PBE gives Mo (Im-3m) a V/N of 16 A^3/atom. Experiment gives it a volume of 15.57 Å³/atom (diffraction).
PBEsol gives trigonal magnesium antimonide (uniaxial strain ε = -0.8% along [0001]) a V/N of 26 A^3/atom. In experiments on unstrained Mg3Sb2 (P-3m1), the volume is 26.18 Å³/atom (diffraction).
MACE-MPA-0 (machine-learned potential) predicts that tetragonal GdNiAl3 (I4mm) has a V/N of 18 A^3/atom.
AM05 predicts that ZrTi4N5 (Immm) has a V/N of 10 A^3/atom.
MACE-MPA-0 (machine-learned potential) predicts that trigonal ordered Sn0.25Si0.625Ge0.125 (P3m1) (uniaxial strain ε = -0.5% along [11-20]) has a V/N of 24 A^3/atom.
MACE-MPA-0 (machine-learned potential) predicts that monoclinic Sr4MgTi3O10 (Cm) has a V/N of 14 A^3/atom.
PBE gives rocksalt zirconium mononitride (Fm-3m) (under an applied pressure of 2 GPa) a V/N of 12 A^3/atom. Measurements on ZrN (Fm-3m) at ambient pressure find a volume of 11.99 Å³/atom (diffraction).
rigid-ion Morse (force field) gives monoclinic BST50 (Cm) (uniaxial strain ε = -1% along [100]) a V/N of 12 A^3/atom.
LDA gives monoclinic Na4ZrCO6 (C2) a V/N of 13 A^3/atom.
PBEsol gives orthorhombic SrCaAsI (Pmm2) a V/N of 43 A^3/atom.
MACE-MPA-0 (machine-learned potential) gives rhombohedral Sc3AlO6 (R3) a V/N of 11 A^3/atom.
PW91 gives trigonal CdHgSTe (P3m1) a V/N of 31 A^3/atom.